DFT results

DFT (PBE) run on Sn2Si4C5Ge [Pm], +1% uniaxial strain along [100] finished: lattice constant a = 5.965 Å, lattice constant b = 3.321 Å, lattice constant c = 8.455 Å, density = 4.784 g/cm³, mean distance to the nearest neighbour = 1.979 Å, shortest distance from C to its first shell of neighbours = 1.882 Å
HSE03 run on MgZnBr₄, freestanding sheet finished: electron affinity = 3.12 eV
MACE-MPA-0 (machine-learned potential) run on orthorhombic Ni₃Cu₃Sn₂ [Amm2], (100) plane strained biaxially by +2.4%, remaining dimensions unchanged finished: energy relative to the unstrained cell = 12.81 meV/atom, mean in-plane stress, positive in tension = 5.778 GPa
DFT (PBEsol) run on orthorhombic Ge₃TiO₈ [Immm], fixed Ge₃SiO₈ cell (remark: doubtful) finished: calculated smallest direct gap = 1.927 eV
rev-vdW-DF2 run on CuBiSeCl2 [Cmcm] finished: calculated smallest direct gap = 0.722 eV [experiment: CuBiSeCl2 (Pnma): band gap = 1.33 eV (powder, 300 K, diffuse reflectance)]
DFT (PBE) run on hexagonal Ca₂Cl₃Br [P6̄m2] finished: shear modulus (Hill average) = 7.02 GPa, Young's modulus (Hill average) = 19.21 GPa, elastic constant C11 = 29.59 GPa, elastic constant C12 = 26.04 GPa, elastic constant C13 = 3.33 GPa
DFT (PBE) run on rhombohedral magnesium metasilicate (MgSiO₃) [R32], -1.2% uniaxial deformation along [11̄00] finished: energy relative to the unstrained cell = 1.288 meV/atom, uniaxial stress, positive in tension = -3.635 GPa
DFT (PBE) run on Pb2ZrHfO6 [Fm-3m] finished: formation energy = -2.51 eV per atom
WC run on NaCuS [P4/nmm] finished: hole mass (harmonic mean over directions) = 0.280 m_e
PET-OMAD-S (machine-learned potential) run on Ca5CdO6 [Cm], -0.75% uniaxial strain along [100] finished: energy relative to the unstrained cell = 0.335 meV/atom, uniaxial stress, positive in tension = -0.893 GPa
rSCAN run on hexagonal GeSiO₄ [P6₃] (remark: doubtful: it includes the strain energy of another functional's geometry) finished: formation energy = -2.36 eV per atom
DFT (PBEsol) run on orthorhombic Nb₄CN₃ [Imm2], +3.6% uniaxial deformation along [010] finished: lattice constant a = 2.939 Å, lattice constant b = 11.80 Å, lattice constant c = 5.090 Å, density = 8.010 g/cm³, mean distance to the nearest neighbour = 2.243 Å, shortest distance from C to its first shell of neighbours = 2.240 Å
DFT (PBEsol) run on SnSiO4 [P21] finished: calculated smallest direct gap = 2.575 eV
DFT-LDA run on orthorhombic Al₃PAs₂ [Imm2] finished: bulk modulus = 79 GPa
r2SCAN meta-GGA run on WMoO₆, freestanding sheet, under an in-plane biaxial strain of +1% finished: hole mass (harmonic mean over directions) = 1.183 m_e, energy relative to the unstrained cell = 1.913 meV/atom, mean in-plane stress, positive in tension = 2.038 N/m
DFT (PBEsol) run on monoclinic GeSiN₂O [Cm], -1% (001) biaxial strain finished: energy relative to the unstrained cell = 2.425 meV/atom, mean in-plane stress, positive in tension = -2.730 GPa
r2SCAN meta-GGA run on cubic Mo₄GaSe₈, +1% (111) biaxial strain (remark: doubtful: the cells may differ in a second way, such as a distortion that only some of them made, so their differences needn't come from the stated change) finished: net magnetic moment = 0.08 μB per atom
SCAN run on perovskite-type YRh₃B finished: density of states within about 0.2 eV of the Fermi level = 0.660 states/eV per atom
DFT-LDA run on rhombohedral Cd₂SbI [R3̄m] finished: density of states within about 0.2 eV of the Fermi level = 0.318 states/eV per atom, mean Fermi velocity = 6.845 10⁵ m/s
PBE+D3(BJ) run on orthorhombic InB₇N₄P₄ [Pmm2] finished: volume = 12.8 Å³ per atom
r2SCAN meta-GGA run on monoclinic ZrNb₃Si₄ [Pm], pressurized to 2 GPa finished: volume = 15.7 Å³ per atom
AM05 run on Pt3Se4Te2, sheet, +2% biaxial strain in its plane (remark: doubtful) finished: work function = 4.80 eV
DFT (PBE) run on rhombohedral Sc₂TaNbSe₆ [R3], pressurized to 1 GPa finished: change in volume = -1.671 %
HSE06 hybrid DFT run on monoclinic TiV₂NbO₈ [C2/m] finished: net magnetic moment = 0.25 μB per atom